Q: What does Boltzmann equation in PBEsol give for Bi₂Mg₂Ca (P3̄m1) (temperature: 300, grain: 20)?
A: The average phonon thermal conductivity at 300 K from Boltzmann transport with the PBEsol functional is 3.93 W/m-K, the smallest principal value of the PBEsol BTE lattice thermal conductivity tensor at 300 K is 3.82 W/m-K, the ratio of highest to lowest directional lattice thermal conductivity at 300 K from the Boltzmann transport equation with PBEsol is 1.08, the mean relative phonon linewidth at 300 K (BTE, PBEsol) is 1.72 %, the coherence fraction κC/κL at 300 K (PBEsol, BTE) is 1.52 % and the average lattice thermal conductivity for a grain size of 20 nm at 300 K (BTE, PBEsol) is 1.46 W/m-K.
Experimentally, it has a thermal conductivity of 2.9 W/(m K) (polycrystal, 302 K, less the electrons' part).

Q: What does DFT (r2SCAN) give for Mn₄TbSi₂ (Cmmm) (remark: 4f moments left out)?
A: The maximum on-site magnetic moment is 3.45 Bohr magnetons, the saturation magnetization is 0.00 T and the abs((N_↑ − N_↓)/(N_↑ + N_↓)) at EF is 0.00 %.

Q: What does DFT (r2SCAN) give for CoFe₆Si (022̄1) (R3̄m)?
A: The E_surf is 2.6 J/m2.

Task: estimate the DFT (r2SCAN) result for Pt7SnGe2 (I4/mmm).
Answer: ρ 16.46 g/cm3, E_hull (compound itself excluded from the hull) 18 meV/atom, atomization energy per atom 5.48 eV/atom and density of states at the Fermi level 0.33 per eV per atom

Task: estimate the DFT (r2SCAN) result for Bi₃Pb₃Ca₂ (Pmmm).
Answer: ρ 9.06 g/cm3, E_hull (compound itself excluded from the hull) 59 meV/atom, atomization energy per atom 2.84 eV/atom and density of states at the Fermi level 0.53 per eV per atom

Task: estimate the DFT (r2SCAN) result for MnCoGa2 (P4/mmm).
Answer: average volume per atom 13 Å^3/atom
Experiment gives MnCoGa2 (Fm-3m) a volume of 12.47 Å³/atom (diffraction).

Task: estimate the hybrid DFT (HSE06) result for U₂Ba₂O₇ (Imma).
Answer: calculated direct gap Eg^dir 3.63 eV

Task: estimate the DFT (r2SCAN) result for CaInO₄B (Pnma).
Answer: high-frequency dielectric constant 3.28, minimum optical phonon frequency at q = 0 57 cm^-1 and maximum zone-center phonon frequency with LO-TO splitting 1366 cm^-1

Task: estimate the DFT (r2SCAN) result for Zn₂Au (I4/mmm).
Answer: ρ 11.88 g/cm3, E_hull (compound itself excluded from the hull) 22 meV/atom, atomization energy per atom 2.30 eV/atom and density of states at the Fermi level 0.24 per eV per atom

Q: What does DFT (r2SCAN) give for Sc3ZnGa3 (Cmcm)?
A: The G is 44 GPa and the elastic modulus is 112 GPa.

Q: What does r2SCAN, harmonic give for Zn₂ScGe (P4/mmm)?
A: The maximum phonon energy ħω_max (r²SCAN) is 285 cm^-1, the lowest r2SCAN vibrational frequency among modes that double the unit cell (negative for an imaginary mode) is 34 cm^-1, the ω_upper/ω_lower of the lowest phonon gap (r2SCAN, 1 if none) is 1.2, the 1D u_rms(Ge) at 0 K (r2SCAN) is 0.0426 Å, the Ge phonon band center from r2SCAN is 145 cm^-1 and the mean force constant of Ge (r2SCAN) is 101 N/m.

Q: What does DFT (r2SCAN) give for Y₆C₂O₂N (001) (C2/m)?
A: The electron work function is 3.9 eV.

Q: What does r2SCAN+rVV10, for the best-conducting or the mean polarisation give for rocksalt mercury telluride?
A: The lowest plasmon energy ħω_p (highest-conductivity or averaged polarization) is 1.37 eV.

Task: estimate the hybrid DFT (HSE06) result for ScTeS (Cmcm).
Answer: calculated band gap Eg 0.0 eV

Task: estimate the r2SCAN+DMFT at 600 K with no U on the anions, paramagnetic, from the conductivity under 0.5 eV result for TiAlN₂ (P4/mmm).
Answer: plasma energy from the DMFT conductivity integrated up to 0.5 eV 5.38 eV

Q: What does DFT (r2SCAN) give for MgPb₂O₅ (Cmcm)?
A: The r2SCAN phonon thermal conductivity in the a direction at 300 K from Boltzmann transport theory is 5.58 W/m-K, the b-axis κl at T = 300 K obtained by solving the BTE with the r²SCAN functional is 4.31 W/m-K, the phonon thermal conductivity along the c axis at 300 K from r2SCAN Boltzmann transport calculations is 6.07 W/m-K, the κ-weighted median phonon MFP (r2SCAN, BTE, 300 K) is 57.6 nm, the isotopically pure average lattice thermal conductivity at 300 K (r2SCAN, BTE) is 5.33 W/m-K and the four-phonon scattering fraction for heat-carrying modes at 300 K from the Boltzmann transport equation with r2SCAN is 14.1 %.

Task: estimate the DFT (r2SCAN) result for VTi₂C₃ (P3̄m1).
Answer: average volume per atom 10 Å^3/atom

Q: What does r2SCAN+DMFT at 600 K, paramagnetic, from the conductivity under 0.5 eV give for AlTi₄C₃ (P6₃/mmc)?
A: The plasma energy from the DMFT conductivity integrated up to 0.5 eV is 3.55 eV.

Task: estimate the r2SCAN+rVV10 result for CdMgGe₂P₄ (I4̄).
Answer: ρ 3.83 g/cm3, E_hull (compound itself excluded from the hull) 5 meV/atom and atomization energy per atom 3.46 eV/atom

Q: What does rev-vdW-DF2 give for ZrHfS₆ (Pm)?
A: The average volume per atom is 21 Å^3/atom.

Q: What does DFT (r2SCAN) give for Ni₂Sc₇S₂ (Imm2) (remark: the magnetic order is undecided)?
A: The magnetic moment per atom is 0.1 μB/atom.

Q: What does DFT (r2SCAN) give for Co₉Ge₄B₂ (I4̄2m)?
A: The a* − b* is -5.2.

Q: What does r2SCAN+U give for WFeMn₂O₆ (P1) (remark: without scattering by spins)?
A: The a-axis lattice thermal conductivity κ_lat at 300 K (r2SCAN+U, phonon BTE) is 3.44 W/m-K, the lattice thermal conductivity along the b axis at 300 K (BTE, r2SCAN+U) is 3.22 W/m-K, the c-axis lattice thermal conductivity at 300 K from the Boltzmann transport equation with r2SCAN+U is 3.20 W/m-K, the lattice thermal conductivity along the most conductive direction at 300 K (BTE, r2SCAN+U) is 3.60 W/m-K and the orientation-averaged κph at 300 K with all elements monoisotopic (Boltzmann transport, r2SCAN with a Hubbard U correction) is 3.20 W/m-K.

Task: estimate the r2SCAN+rVV10 result for GeAsS (P1̄).
Answer: r2SCAN Boltzmann-transport lattice thermal conductivity κl along the best-conducting direction at 300 K 16.51 W/m-K